Simulation summary

The (001) surface of VRh (P2/m) (19.5 Å film) was studied in mBEEF, where its vacuum work function equals 4.76 eV.
The (10$\bar{1}$1) surface plane of anti-CdCl2-type Y$_2$C (9.1 Å thin film) was studied in WC, where its vacuum work function equals 1.72 eV. Experiment gives Y2C (R-3m) a work function of 2.9 eV (polycrystal, photoelectron spectroscopy).
The (11$\bar{2}$0) surface plane of Mg$_3$Y$_4$Bi (R$\bar{3}$m) (10.6 Å thin film) was studied in DFT-HSE06, where its vacuum work function equals 3.63 eV.
Within DFT-PBEsol, the (010) surface plane of Ca$_2$PdAu (P2$_1$/m) (6.7 Å thin film) is found to have a vacuum work function of 3.29 eV.